First-principles data

compound & symmetry & system & functional & remark & result & experimental value \\
\hline
Ag14GaSn & Amm2 & neutral Ag interstitial, 32-atom cell & PBEsol & - & density of states within about 0.4 eV of the Fermi level 0.253 states/eV per atom & - \\
monoclinic Bi$_2$FeF$_8$ & C2/m & - & r2SCAN & - & volume 14.5 Å³ per atom & - \\
orthorhombic ordered Cd$_{0.5}$Hg$_{0.5}$S(010) surface & Pmc2$_1$ & d$_{slab}$ = 21.5 Å & HSE06 & - & ionization potential 6.40 eV & - \\
Hf5ZrFe8In2 & C2/m & - & HSE06 & - & formation energy 0.28 eV per atom & - \\
Mg6SSe5 & C2/m & - & GAM & - & lowest optical phonon at the zone centre (negative if imaginary) 71.65 cm⁻¹; mean electronic relative permittivity 6.227; long-wavelength refractive index (mean over directions) 2.495 & - \\
tetragonal Zn$_4$PtLa$_5$(110) surface & P4/mmm & d$_{slab}$ = 10.4 Å & r2SCAN & - & mean distance to the nearest neighbour 3.068 Å; distance between the film's outermost nuclei 8.096 Å; shortest distance between two atoms 2.945 Å & - \\
orthorhombic dicopper tin trisulfide(100) surface & Cmc2$_1$ & d$_{slab}$ = 17.0 Å & AM05 & - & ionization potential 4.90 eV & Cu2SnS3 (Cc): ionisation energy = 5.18 eV (powder, photoemission yield spectroscopy) \\
Ca3Cu3Zn8 & C2/m & Ni substituting for Zn (5-fold site), 1 in 16 & r2SCAN & - & lattice constant a 13.19 Å; lattice constant b 9.067 Å; lattice constant c 4.261 Å; mean distance from the doped site to its 5 nearest neighbours 2.525 Å; change in volume per atom -1.321 % & - \\
tetragonal Au$_2$CoSc$_3$ & P4/mmm & zinc at the gold position (ZnAu), with 25% zinc & HSE06 & doubtful & net spin moment of the cell 1.118 μB & - \\
monoclinic Au$_3$SrGe & C2/m & neutral missing germanium atom (VGe), relative to the pure elements, supercell of 30 atoms & WC & doubtful: it includes the strain energy of another functional's geometry & formation energy 1.61 eV & - \\
tetragonal ordered Mg$_{0.5}$Zn$_{0.5}$Ga$_3$ & P4/mmm & aluminum at the gallium position (AlGa) (next to 8 Ga, 2 Mg and 2 Zn), 1 out of 24 & PBEsol & - & substitution energy 0.05 eV & - \\
tetragonal InK$_4$Br$_5$ & I4/m & - & PBEsol & - & theoretical smallest direct gap 2.835 eV & - \\
tetragonal In$_6$Pd & P4/mmm & tin at the indium position (SnIn) (site 1 of 3), 1 out of 24 & r2SCAN & - & density of states within about 0.4 eV of the Fermi level 0.436 states/eV per atom & - \\
CuAl4 & I4/mmm & (110) surface, 4.0 Å film & r2SCAN & - & work function 4.56 eV & - \\
tetragonal PdCsC$_2$N$_2$Br & I4/mmm & - & r2SCAN & - & volume 25.0 Å³ per atom & - \\
MnRuP4 & P2/m & - & PBEsol+SOC & - & density of states within about 0.4 eV of the Fermi level 0.392 states/eV per atom; largest spin moment on one atom 1.018 μB; largest orbital moment on one atom, in size 0.020 μB & - \\